First-principles data

Formula, Space group, Case, Method, Remark, θD from elastic constants [K], lab value
CuMo, P4/mmm, -, PBE, -, 330.7, -
chromium disilicide, I4/mmm, -, PBE, -, 836.2, "CrSi2 (P6222): Debye temperature = 793 K (single crystal, from elastic constants, from the single-crystal elastic constants of Nakamura)"
GaAlAsBi, I212121, using the GaAlAsSb cell parameters, PBEsol, -, 253.6, -
Hf2SrPbO6, Pmm2, -, SevenNet-l3i5+D3(BJ) (machine-learned potential), -, 397.1, -
potassium trisulfide, Pnma, -, LDA, -, 255.8, -
ScIn2Cu3O6, P-3m1, -, PBEsol+U, -, 347.3, -
L12 FePt3, Pm-3m, -, PBE, not the ground state, 289.0, -
MnCdSe2, Pm, -, PET-OMat-S (machine-learned potential), -, 179.6, -